{"formula": "Cu7Zn", "sg": "P2/m", "xc": "MACE-MPA-0 (machine-learned potential)", "incompressibility [GPa]": 124}
{"formula": "CdZnTe₂", "sg": "R3m", "xc": "PBE", "remark": "without LO-TO splitting", "highest phonon wavenumber at q = 0 (without LO–TO splitting) [1/cm]": 165}
{"formula": "ScTiN2", "sg": "P4/mmm", "case": "at 5 GPa", "xc": "r2SCAN", "near-Fermi-level density of states (DOS, window half-width ≈ 0.2 eV) [states/eV per atom]": 0.279, "mean carrier speed at the Fermi energy [10⁵ m/s]": 6.726}
{"formula": "Fe2CoPd", "sg": "R3m", "xc": "LDA", "magnetic moment per atom [Bohr magnetons per atom]": 1.83}
{"formula": "Ga2TeSe", "sg": "P-6m2", "xc": "GLLB-SC", "calculated electronic band gap [eV]": 0.50, "measured": "GaTe0.5Se0.5 (alloy, monoclinic, C2/m): band gap 1.8 eV (nanostructure, photoluminescence)"}
{"formula": "CoAuAg₂", "sg": "Pmm2", "xc": "optB88-vdW", "formation energy [eV per atom]": 0.28}
{"formula": "GaSe", "sg": "I4/mcm", "xc": "MACE-MPA-0 (machine-learned potential)", "formation energy [eV per atom]": -0.45, "measured": "GaSe (P-6m2): formation enthalpy -159 kJ/mol (298 K)"}
{"formula": "LaRhGa₃", "sg": "I4mm", "xc": "PET-OMat-S (machine-learned potential)", "c44 [GPa]": 28.04, "Poisson's ratio (Voigt–Reuss–Hill average)": 0.364, "longitudinal acoustic velocity (polycrystalline average) [km s⁻¹]": 3.834, "isotropic aggregate VS [km s⁻¹]": 1.775, "Debye temperature from elastic constants [K]": 218.5}
{"formula": "chalcopyrite CuGaSe2", "sg": "I-42d", "xc": "PBEsol", "average volume per atom [Å³ per atom]": 21.5, "measured": "volume 21.76 Å³/atom (293 K, diffraction)"}
{"formula": "PbSnP₂", "sg": "R3m", "case": "+4.5% (0001) biaxial strain, out-of-plane dimension fixed", "xc": "PET-MAD-S 1.6+D3(BJ) (machine-learned potential)", "lowest optical phonon frequency at Γ (imaginary shown as negative) [1/cm]": 38.83}
{"formula": "CaSO₄", "sg": "F4̄3m", "xc": "HSE06", "calculated electronic band gap [eV]": 6.57}
{"formula": "Sn₄S₃Se", "sg": "Imm2", "xc": "rev-vdW-DF2", "cell parameter a [Å]": 4.134, "lattice parameter b [Å]": 8.290, "cell parameter along the c axis [Å]": 11.58, "theoretical density [g cm⁻³]": 5.441, "⟨dNN⟩ [Å]": 2.638, "shortest S–X distance (X in the first shell) [Å]": 2.604}
{"formula": "Ga₄PAs₃", "sg": "Pc", "case": "biaxially strained by +2% in the (010) plane", "xc": "PW91", "average volume per atom [Å³ per atom]": 23.9}
{"formula": "bcc Rb", "xc": "AM05", "average volume per atom [Å³ per atom]": 91.4, "measured": "volume 88.70 Å³/atom (90 K, diffraction)"}
{"formula": "HfNbTi₂O₈", "sg": "Pmmm", "case": "biaxially strained by +2% in the (001) plane", "xc": "PBEsol", "average volume per atom [Å³ per atom]": 11.5}
{"formula": "L12 PaIr₃", "case": "biaxially strained by -1.2% in the (001) plane", "xc": "PET-MAD-S 1.6 (machine-learned potential)", "remark": "without LO-TO splitting", "highest phonon wavenumber at q = 0 (without LO–TO splitting) [1/cm]": 167}
{"formula": "ZnIn2GeO6", "sg": "P-6m2", "case": "on the lattice of ZnIn2SnO6", "xc": "PBEsol+D3(BJ)", "calculated electronic band gap [eV]": 0.00}
{"formula": "Hg₂MoO₄", "sg": "I4/mmm", "xc": "PBE", "theoretical density [g cm⁻³]": 8.717, "⟨dNN⟩ [Å]": 2.141, "cell parameter a [Å]": 3.794, "mean distance d_avg of the 4 nearest atoms from the Mo site [Å]": 1.897}
{"formula": "orthorhombic V₂O₅", "sg": "Pmmn", "xc": "PBE+D3(BJ)", "average volume per atom [Å³ per atom]": 12.9, "measured": "volume 12.91 Å³/atom (diffraction)"}
{"formula": "Fe₃PtB₄", "sg": "Imm2", "case": "lattice parameters set to Fe₃NiB₄ values", "xc": "PBEsol", "magnetic moment per atom [Bohr magnetons per atom]": 0.39}
{"formula": "anti-Ruddlesden-Popper Sr₄Sb₂O", "xc": "SCAN", "average volume per atom [Å³ per atom]": 30.6}
{"formula": "Ga₄PAs₂Sb", "sg": "Amm2", "case": "-1% uniaxial strain parallel to [010]", "xc": "PBE", "average volume per atom [Å³ per atom]": 24.4}
{"formula": "Mn4SeTe3", "sg": "P4mm", "case": "on the lattice of Fe4SeTe3", "xc": "PBE+D3(BJ)", "magnetic moment per atom [Bohr magnetons per atom]": 0.75}
{"formula": "HfZrTi₂Mo₈", "sg": "P3m1", "xc": "PBEsol", "near-Fermi-level density of states (DOS, window half-width ≈ 0.4 eV) [states/eV per atom]": 0.770}
{"formula": "C15 LuCo₂", "xc": "PBEsol", "lowest optical phonon frequency at Γ (imaginary shown as negative) [1/cm]": 115.2}
{"formula": "SnGeSi4N8", "sg": "Pm", "xc": "GFN1-xTB (tight binding)", "conduction-band effective mass [m0]": 0.99}
{"formula": "OsGe", "sg": "P213", "case": "-0.8% biaxial strain in the (111) plane", "xc": "GW (G0W0 from PBE)", "remark": "doubtful: the step to a band edge, which was taken from another method's bands, may not hold here", "calculated electronic band gap [eV]": 0.58}
{"formula": "AlB3N4", "sg": "P-4m2", "case": "+1.5% biaxial strain in the (110) plane", "xc": "PBE", "calculated direct band gap [eV]": 3.471}
{"formula": "FeRhAl₂", "sg": "Fm3̄m", "xc": "PBEsol", "calculated electronic band gap [eV]": 0.00}
{"formula": "Hf₄CN₂", "sg": "Cmme", "xc": "r2SCAN", "average volume per atom [Å³ per atom]": 13.5}
{"formula": "tetragonal CsO₂", "case": "biaxially strained by -2% in the (001) plane", "xc": "r2SCAN", "lowest optical phonon frequency at Γ (imaginary shown as negative) [1/cm]": 153.9}
{"formula": "CuCo3", "sg": "P-6m2", "case": "+3.38% shear strain between [1-100] and [0001]", "xc": "PBE", "magnetic moment per atom [Bohr magnetons per atom]": 1.25}